- Bi1 Pb2 S6 Sb1 [C2/m, No. 12]: PET-MAD-S 1.6 (machine-learned potential) cell volume per atom 26 Å³ per atom
- Ba3 Mo1 O8 Ti1 [R3m, No. 160], neutral vacant Ba site (6-fold site), 26-site supercell, all Δμ = 0 relative to the elemental phases: revPBE (remark: doubtful: it includes the strain energy of another functional's geometry) defect formation enthalpy ΔHf 8.7 eV
- N1 Ti1 [I4/mmm, No. 139], neutral vacant Ti site, +3.6% biaxial (001) strain, 32-atom supercell, Ti-rich conditions: rSCAN (remark: doubtful: it includes the strain energy of another functional's geometry) defect formation enthalpy ΔHf 3.7 eV
- Ag1 As1 Hg1 S3 [Cc, No. 9], neutral vacant S site (next to 2 Ag, 1 As and 1 Hg), 36-site supercell, all Δμ = 0 relative to the elemental phases: PBE (remark: doubtful: it includes the strain energy of another functional's geometry) defect formation enthalpy ΔHf 1.5 eV
- ceria (CeO2) [Fm-3m], (111) surface, 12.5 Å film: PBE ionization potential (IP) 6.3 eV [measured: CeO2 (Fm-3m): ionisation energy 7.55 eV (film, (111) face, photoelectron spectroscopy)]
- orthorhombic Sb2Se3 [Pnma], sheet, 1 layer: TPSS (remark: doubtful) directionally averaged hole effective mass (harmonic mean) 0.606 m₀
- Mo1 S5 Se1 Te2 W3 [Pm, No. 6]: PBE (remark: doubtful: it includes the strain energy of another functional's geometry) E_form -0.7 eV atom⁻¹
- HfNbC2 [R-3m], neutral O interstitial, 28-atom cell, from the pure elements: PBEsol defect formation enthalpy ΔHf 1.2 eV
- Ga3 Lu1 O6 [Cm, No. 8]: PBE mean bond length at the Ga site for 4-fold coordination 1.930 Å
- NaZnP [P4/nmm], (100) surface, 12.0 Å film: PBEsol E_vac − E_CBM 3.0 eV
- Al4 C4 Th1 [I4/m, No. 87], Hg at the Al position, 1 out of 12: r²SCAN+SOC electronic density of states near the Fermi level (within about 0.4 eV) 0.267 states/eV per atom
- Al1 Cd1 In1 Te4 [I4̄, No. 82], neutral vacant Cd site, 35-atom simulation cell: PBE theoretical largest Eg near the Fermi energy 1.122 eV, theoretical energy separation between the highest filled and lowest empty states 0.000 eV
- ZrN [P63/mmc], (10-10) surface, 8.2 Å film: PBE workfunction 4.1 eV [measured: ZrN (Fm-3m): work function 3.9 eV]
- Au1 Pt1 Ti2 [P4/mmm, No. 123], (110) surface, 8.0 Å thick film: EAM (force field) surface energy γ 1.4 J/m²
- AlGaN2 [Pca21], (100) surface, 11.0 Å film: HSE06@PBE E_vac − E_CBM 3.2 eV
- Ga1 In1 Sc4 [P6̄m2, No. 187], (112̄0) surface, 7.4 Å thick film: PBE theoretical electronic band gap 0.0 eV